Benchmark for K3Ta3Si2O13 (P-62m)

### Volume
| source | value | notes |
|---|---|---|
| r2SCAN meta-GGA | 13.3 Å³/atom | calculated |
| r2SCAN+rVV10 | 13.15 Å³/atom | calculated |
| HSE06 hybrid DFT | 13.34 Å³/atom | calculated |
| lab | 13.34 Å³/atom | diffraction |